| Formula | Symmetry | Case | Theory | Average volume per atom [Å³/atom] | experiment |
|---|---|---|---|---|---|
| CdGaAlSSe3 | P1 | (001) biaxial strain, ε = +2% | DFT-PBEsol | 24.9 | - |
| HfNiSi | Pnma | - | DFT-PBEsol | 14.2 | - |
| KLiMgTe2 | I-4m2 | - | PET-OMAD-S (machine-learned potential) | 29.9 | - |
| Y2AgP2O | C2/m | - | DFT (r2SCAN) | 18.7 | - |
| In6P2AsSb3 | P3m1 | - | DFT-PBEsol | 30.3 | - |
| Ta2Ru | P4/mmm | - | DFT (r2SCAN) | 16.5 | - |
| YWO4 | Cmmm | - | DFT (LDA) | 12.6 | - |
| indium monotelluride | Immm | - | r²SCAN50 | 29.3 | InTe (Fm-3m): volume = 29.22 Å³/atom (diffraction) |